| Formula | Space group | Case | Method | Remark | Result | observed |
|---|---|---|---|---|---|---|
| Na5LiC6(010) slab | Imm2 | 18.2 Å film | GGA-PBEsol | - | ionization potential 4.69 eV | - |
| wurtzite GaAs(10-10) slab | P63mc | 13.8 Å film | GGA-PBEsol | - | surface energy 0.58 J m-2 | GaAs (zinc-blende, F-43m): surface energy 0.86 J/m² ((110) face) |
| TiNbB2 | Amm2 | neutral native boron interstitial, 28-atom cell | r2SCAN meta-GGA | - | N(E) within ~0.4 eV of EF 0.331 states/eV per atom | - |
| NaSnN | P63mc | (11-20) surface, 8.3 Å film | HSE06 hybrid DFT | - | ionization potential 3.84 eV | - |
| La4Se3O4 | Amm2 | - | GGA-PBEsol | - | lattice constant a 8.409 Å; b-axis lattice constant 4.074 Å; c lattice constant 13.10 Å | a = 8.579, b = 4.094, c = 13.165 Å (298 K, diffraction, on the paper's own axes) |
| vacancy-ordered double perovskite Cs2PbCl6(110) slab | - | 3.8 Å film | GGA-PBE | - | ionization potential 7.11 eV | - |
| Ti2HfCN2 | Imm2 | - | PET-MAD-S 1.6 (machine-learned potential) | - | bulk modulus K 244 GPa | - |
| PbHfO3 | Amm2 | - | r2SCAN meta-GGA | - | volume per atom 14.2 A^3/atom | PbHfO3 (Pbam): volume 13.97 Å³/atom (diffraction) |
| CuAl7 | P2/m | tin incorporated on the aluminum sublattice (site 2 of 5), 1 in 28 | PET-OMat-S (machine-learned potential) | - | substitution energy E_sub 0.80 eV | - |
| SiCO4 | C2221 | (110) surface, 9.0 Å film | GGA-PBE | - | calculated E_gap 4.74 eV | - |
| YSc2AlN4 | Cm | carbon incorporated on the nitrogen sublattice (next to 1 Al, 4 Sc and 1 Y), 1 in 16 | MACE-MPA-0 (machine-learned potential) | - | substitution energy E_sub 3.34 eV | - |
| δ-GaSe | P63mc | two-dimensional crystal, 4 layers | r²SCAN+D3(BJ) | - | ionization potential 5.48 eV | GaSe (P-6m2): ionisation energy 5.4 eV (ultraviolet photoemission in ultrahigh vacuum) |
| VTaO4 | I41md | - | GGA-PBEsol | - | volume per atom 10.9 A^3/atom | - |
| ordered Zn0.25Hg0.75S | P-43m | - | GGA-PBEsol | - | E_mix (ref. HgS and ZnS, both F-43m) 12.94 meV per atom | - |
| Co2FeSi | Fm-3m | (110) surface, 3.9 Å film | GGA-PBEsol | - | average nearest-neighbour interatomic distance 2.356 Å; slab thickness between the outermost nuclei 2.165 Å; shortest interatomic distance 2.353 Å | - |
| CuPt-type In0.5Ga0.5P(11-20) slab | - | 8.0 Å film | DFT-LDA | doubtful: it includes the strain energy of another functional's geometry | surface energy 0.81 J m-2 | - |
| ordered AlP0.75Sb0.25 | R3m | germanium incorporated on the phosphorus sublattice (site 1 of 3), 1 in 12 | GGA-PBE | - | calculated largest energy gap near the Fermi level 0.313 eV; calculated energy separation between the highest filled and lowest empty states 0.000 eV | - |
| ZrAgGe(001) slab | I4/mmm | 14.3 Å film | GGA-PBEsol | - | surface energy 1.68 J m-2 | - |
| Al4HfZrC5 | Cm | Si substituting for C (site 5 of 5), 1 in 15 | GGA-PBE | - | substitution energy E_sub 1.58 eV | - |
| ordered Si1.5Sn0.25Ge0.25C | P1 | - | DFT-LDA | doubtful: the cell and its end members may not have kept one structure | E_mix (ref. Si3C2Ge and Si3C2Sn, both P21) 14.96 meV per atom | - |
| CuAu-type NaBi | - | germanium incorporated on the bismuth sublattice, 6.25% Ge | GGA-PBE | - | lattice constant a 3.447 Å; c lattice constant 4.876 Å; average distance from the dopant site to its 12 nearest neighbors 3.415 Å; relative change in volume per atom -0.488 % | - |
| Au3In2Ga4 | P-3m1 | zinc incorporated on the gallium sublattice (10-fold site), 25% Zn | GGA-PBEsol | - | lattice constant a 4.385 Å; c lattice constant 10.81 Å; average distance from the dopant site to its 10 nearest neighbors 2.873 Å; relative change in volume per atom -1.766 % | - |
| MgCuAs | P4/nmm | selenium incorporated on the arsenic sublattice, 1 in 8 | PET-MAD-S 1.6 (machine-learned potential) | - | substitution energy E_sub -0.27 eV | - |
| HfZrGe2O8 | I-4m2 | - | HSE06 hybrid DFT | - | calculated E_gap 5.82 eV | - |